First-principles data

Crystal; Space group; Case; Functional; Remark; Result; measured
HfZrBr3Cl3; P31m; at 0.5 GPa; DFT-LDA; -; volume 25.3 Å³/atom; -
Ca3CrNiO6; C2/c; -; PBE+U; -; largest spin moment on one atom 2.920 μB; -
AuInB₂C₂; P3̄m1, no. 164; -; PET-OMat-S (machine-learned potential); doubtful: it includes the strain energy of another functional's geometry; formation energy 0.43 eV/atom; -
ordered SrHf₀.₅Ti₀.₅O₃; Pmm2, no. 25; ε_biax = -3% in the (001) plane; r2SCAN meta-GGA; -; "energy relative to the unstrained cell 27.06 meV/atom; mean in-plane stress, positive in tension -10.15 GPa"; -
MgZnNI; R3m; -; GGA-PBE; -; volume 17.6 Å³/atom; -
Nb2SSe2Te; P3m1; -; PBE+D3(BJ); -; volume 21.5 Å³/atom; -
In5GaAlN7; R3m; -1.2% biaxial strain in the (0001) plane; GGA-PBE; -; "lattice constant a 3.410 Å; lattice constant c 60.03 Å; density 6.335 g/cm³; mean distance to the nearest neighbour 2.060 Å; shortest distance from Al to its first shell of neighbours 1.874 Å; longest distance from Al to its first shell of neighbours 2.041 Å"; -
TaSi4CGe4; R3m; -; GGA-PBE; -; density of states within about 0.2 eV of the Fermi level 0.358 states/eV per atom; -
monoclinic CoSb₂; -; uniaxial strain ∥ [100]: -0.5%; GGA-PBE; -; "longest distance from Co to its first shell of neighbours 2.608 Å; mean transverse strain 0.135 %"; -
AlCu₃Ag₄; Pmm2, no. 25; -; revPBE; -; computed band gap 0.00 eV; -
Zn₃Ca₂O₅; Immm, no. 71; -; MACE-MPA-0 (machine-learned potential); -; volume 12.3 Å³/atom; -
Hg2SSe; P3m1; +2.4% biaxial strain in the (0001) plane; Stillinger-Weber (force field); -; volume 27.3 Å³/atom; -
Nb₂Se₃; P2₁/m, no. 11; ε_biax = -1.5% in the (001) plane; GGA-PBEsol; -; computed band gap 0.00 eV; unstrained Nb2Se3 (P21/m): band gap = 0 eV (a metal, no gap)
WMo; Cmme; -; DFT-LDA; -; "transverse speed of sound in a polycrystal 3.077 km/s; elastic Debye temperature 412.6 K"; -
GaAl2N3; P63mc; -; r2SCAN meta-GGA; without LO-TO splitting; highest zone-center phonon 866 cm-1; -
ZrS₂; -; two-dimensional structure; r2SCAN meta-GGA; -; electron affinity 5.27 eV; -
Al3As2Sb; C2221; -; GGA-PBEsol; doubtful; electron effective mass 0.31 m_e; -
ordered Sn₀.₂Si₀.₈C; Imm2, no. 44; -; GGA-PBEsol; -; "longitudinal speed of sound in a polycrystal 9.813 km/s; transverse speed of sound in a polycrystal 6.086 km/s; elastic Debye temperature 890.2 K"; -
NiCo₂V₃Si₃; P3m1, no. 156; uniaxial strain ∥ [11̄00]: +0.8%; r2SCAN meta-GGA; doubtful: the run may have ended in a false, metastable or unconverged electronic or spin state; magnetic moment 0.11 μB/atom; -
GaAuSeTe; -; two-dimensional structure; rSCAN; doubtful; work function 5.39 eV; -
Ni₂YP₂; I4/mmm, no. 139; -; GGA-PBEsol; -; density of states within about 0.2 eV of the Fermi level 0.298 states/eV per atom; -
Al₃Ga₄P₇; R3m, no. 160; -; DFT-LDA; -; electron effective mass 0.37 m_e; -
Mo₃TiCN₃; P3m1, no. 156; +1.12% shear, axes [11̄00] and [0001]; r2SCAN meta-GGA; -; "mean distance to the nearest neighbour 2.150 Å; shortest distance from Mo to its first shell of neighbours 2.132 Å; longest distance from Mo to its first shell of neighbours 2.257 Å"; -
ordered MgS₀.₅Se₀.₅; Ima2, no. 46; -; PET-OMat-S (machine-learned potential); -; formation energy -1.33 eV/atom; -